Calculated properties

Bi2In2S in R-3m was studied in DFT (PBEsol), where its average volume per atom equals 26.8 A^3/atom.

Within RPA@r²SCAN, WHfTiO6 in P312 (remark: doubtful: it includes the strain energy of another functional's geometry) is found to have a formation energy of -2.77 eV/atom.

tetragonal STO in I4/mcm, No. 140 (+1% uniaxial strain along [100]) was studied in r²SCAN+D3(BJ), where its ⟨ε∞⟩ equals 5.654 and its long-wavelength index of refraction (isotropic average) equals 2.378. Experiment gives unstrained SrTiO3 (Pm-3m) a refractive index of 2.49 (average index, visible). Experiment gives unstrained SrTiO3 (cubic perovskite, Pm-3m) an electronic permittivity of 5.1 (single crystal, ellipsometry).

InGa4BSb6 in P3m1 was studied in DFT (PBEsol) (remark: without LO-TO splitting), where its highest phonon wavenumber at q = 0 (without LO–TO splitting) equals 540 cm^-1.

Within BLYP, Y3Au2Zn in P4/mmm is found to have an average volume per atom of 24.3 A^3/atom.

tetragonal Cs₂RbTlCl₄ in I4/mmm, No. 139 was studied in r²SCAN+D3(BJ)-ATM (remark: doubtful: the cell and its end members may not have kept one structure), where its excess enthalpy over a mechanical mixture of I4/mmm Rb₃TlCl₄ and I4/mmm Cs₃TlCl₄ equals 12.72 meV per atom.

Within MACE-MPA-0 (machine-learned potential), monoclinic Sr₆Ir₃Zn₂Cd in Cm, No. 8 is found to have an average volume per atom of 34.0 A^3/atom.

Within DFT (r2SCAN), Ga2S3 in R-3c is found to have a density ρ of 4.303 g/cm^3, a mean distance to the closest neighbouring atom of 2.390 angstrom, a lattice parameter a of 6.147 angstrom, a lattice constant c of 16.67 angstrom and a ⟨dNN⟩ (S site, 4-fold coordination) of 2.467 angstrom. In experiments on Ga2S3 (Cc), the density is 3.7 g/cm³.

marcasite FeS2 in Pnnm (at 4 GPa) was studied in PET-OMAD-S (machine-learned potential), where its G_VRH equals 130.4 GPa, its isotropic Young's modulus in the Voigt–Reuss–Hill (VRH) scheme equals 313.8 GPa, its Poisson's ratio (Hill) equals 0.203, its polycrystalline longitudinal sound velocity equals 8.181 km/s, its polycrystalline shear wave velocity equals 4.993 km/s and its Debye temperature ΘD from the average sound velocity equals 703.7 K. As measured, FeS2 (Pa-3) at ambient pressure has a Debye temperature of 630 K (representative value). As measured, FeS2 (pyrite, Pa-3) at ambient pressure has a shear modulus of 132.5 GPa (isotropic polycrystalline average), a Young's modulus of 299.9 GPa, a Poisson's ratio of 0.15 (isotropic polycrystalline average), a longitudinal speed of sound of 8000 m/s (average velocity for the mineral) and a transverse speed of sound of 5.45 km/s.

Within DFT (PBEsol), Ga2Al2PN3 in Pmm2 is found to have a G_VRH of 81.78 GPa, an isotropic Young's modulus in the Voigt–Reuss–Hill (VRH) scheme of 207.6 GPa, a Poisson's ratio (Hill) of 0.269, a Vickers hardness (empirical model) of 12.35 GPa, a polycrystalline longitudinal sound velocity of 7.754 km/s and a polycrystalline shear wave velocity of 4.356 km/s.

Within DFT (r2SCAN), Ba2InPO6 in Fm-3m (+2.25% biaxial strain in the (001) plane) is found to have a strain energy per atom of 10.17 meV per atom and an avg. in-plane stress (+ = tension) of 5.600 GPa.

monoclinic Cd₅ZnS₄Te₂ in Cm, No. 8 was studied in DFT (PBEsol), where its formation energy equals -0.54 eV/atom.